Calculated properties

- CsLaO2 (R3m, rhombohedral): DFT-PBEsol (remark: without LO-TO splitting) ω_max(Γ) 407 1/cm
- Cd2MnI5Cl (Cm, monoclinic), +3% uniaxial strain along [100], other dimensions held: r²SCAN+rVV10 magnetization M 0.56 Bohr magnetons per atom
- MgLu3N (Pm-3m, cubic): PET-OMAD-S (machine-learned potential) bulk elastic modulus 88 GPa
- Ba2MgS3 (P-3m1, trigonal), on the lattice of Sr2MgS3: DFT-r2SCAN (remark: without LO-TO splitting) ω_max(Γ) 332 1/cm
- Sr2TlTaO6 (Fm-3m): DFT-r2SCAN cell volume per atom 14.4 Å3/atom
- Mg4SnS5 (Immm, orthorhombic): DFT-PBEsol (remark: doubtful) mean clamped-ion dielectric constant 9.305, mean long-wavelength refractive index 3.050
- Ag4Zn2Si2Se3S5 (P1), +4.5% uniaxial strain along [100]: DFT-PBEsol theoretical E_gap 1.09 eV
- InAl3N3As (Pm), at 8 GPa: DFT-r2SCAN largest In–ligand distance in the first coordination shell 2.479 angstrom, relative volume variation -5.059 %
- RhPt3B4 (C222): DFT-r2SCAN mean bond length at the Rh site for 4-fold coordination 2.120 angstrom
- Cd2Ag3 (Immm): DFT-r2SCAN electronic DOS in a window of about ±0.2 eV centered on the Fermi energy 0.263 states/eV per atom
- Al5N3O3 (Pmm2, orthorhombic): DFT-HSE06 Debye temperature from elastic constants 717.1 K
- CdIn2PbO6 (R-3, rhombohedral): DFT-PBEsol cell volume per atom 14.3 Å3/atom
- AgCu2Sn (P4mm, tetragonal): DFT-HSE06 cell volume per atom 16.5 Å3/atom
- CaSc2HfO6 (R-3, rhombohedral): MACE-MPA-0 (machine-learned potential) lowest optical-branch frequency at the BZ center (negative for an imaginary mode) 120.7 1/cm
- NbMnIrNi (Pmmm, orthorhombic): PBEsol+SOC electronic DOS in a window of about ±0.2 eV centered on the Fermi energy 0.844 states/eV per atom, largest atomic spin magnetic moment 2.566 μ_B, magnitude of the largest atomic orbital magnetic moment 0.037 μ_B
- CsRbCd2P2 (P4mm, tetragonal), on the lattice of CsRbCd2As2: GW (G₀W₀@PBEsol) theoretical minimum vertical band gap 0.924 eV
- SrGeAs2O8 (C2/m, monoclinic): DFT-HSE06 E_form -1.77 eV atom⁻¹
- Ag2CdSnS4 (I-42m): DFT-HSE06 cell volume per atom 24.8 Å3/atom
- Mn2CoGa (F-43m), +0.8% biaxial strain in the (111) plane: WC electronic DOS in a window of about ±0.2 eV centered on the Fermi energy 1.360 states/eV per atom, average Fermi velocity 1.720 10⁵ m/s, spin polarization near EF -37.19 %, largest atomic spin magnetic moment 2.894 μ_B
- Sc6O (P-31m, trigonal), -1.5% uniaxial strain along [0001]: SevenNet-l3i5 (machine-learned potential) (remark: without LO-TO splitting) ω_max(Γ) 444 1/cm
- Ba4Pt2ZnCuSb4 (Imm2): DFT-PBEsol electronic DOS in a window of about ±0.4 eV centered on the Fermi energy 0.272 states/eV per atom
- B4 MgSe, +2.25% uniaxial strain along [1-100]: DFT-r2SCAN (remark: without LO-TO splitting) ω_max(Γ) 296 1/cm
- CdZnSnSe4 (I-4, tetragonal), +1% biaxial strain in the (001) plane: DFT-PBEsol (remark: without LO-TO splitting) ω_max(Γ) 236 1/cm
- KCN (Pmmn), +4.5% shear strain between [001] and [100]: DFT (LDA) mean clamped-ion dielectric constant 2.112, mean long-wavelength refractive index 1.453; vs measured: unstrained KCN (Fm-3m): refractive index = 1.41 (single crystal, at 589 nm, 298 K)
- NbNi (P21/m, monoclinic): PET-OMat-S (machine-learned potential) bulk elastic modulus 183 GPa
- In2SnS (R-3m): DFT-PBEsol electronic DOS in a window of about ±0.2 eV centered on the Fermi energy 0.432 states/eV per atom, average Fermi velocity 9.232 10⁵ m/s, isotropic shear modulus μ (Hill approximation) 9.51 GPa, Hill Young's modulus EH 26.86 GPa, elastic constant C11 66.63 GPa, elastic constant C12 40.85 GPa
- IrRhPt10 (C2/m, monoclinic), +3% biaxial strain in the (001) plane: HSE12 theoretical E_gap 0.00 eV
- Cr2GaC (R3m): DFT (LDA) electronic DOS in a window of about ±0.2 eV centered on the Fermi energy 0.740 states/eV per atom, average Fermi velocity 2.761 10⁵ m/s
- AlSb3S2Se4 (Cm, monoclinic): DFT-r2SCAN E_form -0.38 eV atom⁻¹
- RbK2NaI4 (P2/m): DFT-PBEsol E_form -1.56 eV atom⁻¹
- LiH (R3m): PET-OMat-S (machine-learned potential) cell volume per atom 8.2 Å3/atom; vs measured: LiH (Fm-3m): volume = 8.16 Å³/atom (diffraction)
- PtAlSn (F-43m, cubic): PBEsol+SOC theoretical E_gap 0.00 eV